DFT results

## rhombohedral SnGePAs in R3m
PBEsol results
remark: without LO-TO splitting
maximum zone-center phonon frequency (no LO-TO splitting): 318 cm-1

## cubic HfNi3 intermetallic in Pm-3m
optB88-vdW results
Poisson's ratio (Hill): 0.322
vL (polycrystal): 4.964 km/s
transverse acoustic velocity vT in polycrystalline form: 2.544 km/s
θD^el: 361.8 K

## ScBiSbInO6 in R3, at 2 GPa
r²SCAN+D3(BJ) results
static εr: 18.2

## rhombohedral RbRhS2 (rubidium rhodium sulfide) in R3m
PBEsol+DMFT results
largest paramagnetic-state d-shell local moment at long times: 0.000 μ_B
maximum short-time (τ = 0) d-shell moment: 1.161 μ_B

## orthorhombic CaYZn4 intermetallic in Immm
HSE06 results
remark: without LO-TO splitting
maximum zone-center phonon frequency (no LO-TO splitting): 205 cm-1

## Rb2CdF4 in I4/mmm, +1.6% biaxial strain in the (001) plane
PBEsol results
strain energy: 2.231 meV/atom
mean in-plane stress (negative in compression): 1.120 GPa

## trigonal TiNb5Al2C4 (titanium niobium aluminum carbide) in P3m1
PBEsol results
remark: without LO-TO splitting
maximum zone-center phonon frequency (no LO-TO splitting): 654 cm-1

## monoclinic BaPb2O3 (barium lead oxide) in C2/c
r2SCAN results
ΔHf: -1.80 eV per atom

## Ga3AlPBi3 in Amm2
LDA results
calculated energy gap: 0.00 eV

## tetragonal lithium zinc phosphate (LiZnPO4) in I-4, uniaxial ε_[100] = +1%, ε⊥ = 0
PBEsol results
remark: without LO-TO splitting
maximum zone-center phonon frequency (no LO-TO splitting): 999 cm-1

## tetragonal AlSb2O4Br in P4/mmm
PBEsol results
n at 193 nm: 1.447
k at 193 nm: 1.927
directionally averaged long-wavelength refractive index: 2.552

## Li2RaGeSe4 in I-42m, +1.6% biaxial strain in the (001) plane, other dimensions held
PBEsol results
strain energy: 3.669 meV/atom
mean in-plane stress (negative in compression): 1.356 GPa

## CoPdAu2In in P3m1
r2SCAN results
remark: not the ground state
V/N: 18.2 Å3/atom

## rhombohedral PbB2SiO6 in R-3, in the PbB2GeO6 lattice
r2SCAN results
average nearest-neighbour interatomic distance: 1.557 angstrom
average distance from the Si site to its 6 nearest neighbors: 1.811 angstrom

## tetragonal Ti2Co intermetallic in I4/mcm
r²SCAN+SOC results
V/N: 14.7 Å3/atom
observed: Ti2Co (Fd-3m): volume 12.70 Å³/atom (diffraction)

## tetragonal Cs2MgH4 (cesium magnesium hydride) in I4/mmm, -2.4% (100) biaxial strain
PBEsol+D3 results
calculated energy gap: 2.91 eV

## orthorhombic dititanium oxide (Ti2O) in Pnnm, in the Zr2O lattice
PBEsol results
calculated energy gap: 0.00 eV

## cubic TaSc6SbO2 in Fm-3m
LDA results
DOS within ~0.2 eV of EF: 1.104 states/eV per atom

## RbNa2SbSeS3 in Cm
HSE06 results
calculated direct band gap: 3.155 eV

## orthorhombic Mo2Ru3Ir2Rh intermetallic in Amm2
r2SCAN results
bulk resistivity at room temperature: 10.3 uOhm cm

## trigonal Ga3InP3Sb in P3m1, +0.8% (11-20) biaxial strain
PBEsol results
remark: without LO-TO splitting
maximum zone-center phonon frequency (no LO-TO splitting): 355 cm-1

## monoclinic Bi2Ge2O7 in C2/m, under 12 GPa pressure
PBEsol results
remark: without LO-TO splitting
maximum zone-center phonon frequency (no LO-TO splitting): 850 cm-1

## PtRh2Zn in Cmmm
PBEsol+DMFT results
largest paramagnetic-state d-shell local moment at long times: 0.102 μ_B
maximum short-time (τ = 0) d-shell moment: 1.207 μ_B
mass enhancement m*/m: 1.161

## cubic ZrAuGa intermetallic in F-43m
PET-OMAD-S (machine-learned potential) results
lowest Γ-point phonon frequency excluding acoustic modes (imaginary reported as negative): 170.2 cm-1
Tr(κL)/3 at 300 K: 14.34 W/m·K
isotropic average of the lattice thermal conductivity tensor at 300 K in the absence of isotopic disorder: 14.58 W/m·K

## trigonal Ta2Nb3VC6 (tantalum niobium vanadium carbide) in P3m1
MACE-MPA-0 (machine-learned potential) results
lowest Γ-point phonon frequency excluding acoustic modes (imaginary reported as negative): 83.19 cm-1

## tetragonal MnFe2Al3 intermetallic in P4/mmm, under 8 GPa pressure
PBEsol+SOC results
DOS within ~0.2 eV of EF: 0.942 states/eV per atom
highest spin magnetic moment among all atomic sites: 2.033 μ_B
maximum on-site orbital magnetic moment (absolute value): 0.042 μ_B

## HgSiAsH in P3m1
rev-vdW-DF2 results
me*: 0.26 mₑ

## PtPd in P63/mmc, on the lattice of PtAu
r2SCAN results
average nearest-neighbour interatomic distance: 2.810 angstrom
average distance from the Pd site to its 12 nearest neighbors: 2.849 angstrom

## tetragonal LiCuIn2Te4 (lithium copper indium telluride) in I-42m
PET-OMat-S (machine-learned potential) results
V/N: 32.4 Å3/atom

## orthorhombic Zr2TiCo6Sn3 intermetallic in Immm
BEEF-vdW results
magnetization M: 0.50 Bohr magnetons per atom

## cubic Sr2Si in Fm-3m, +1.6% biaxial strain in the (001) plane
HSEsol results
calculated direct band gap: 0.707 eV

## monoclinic Al4BNPAs3 in Cm
HSE06 results
ΔHf: -0.28 eV per atom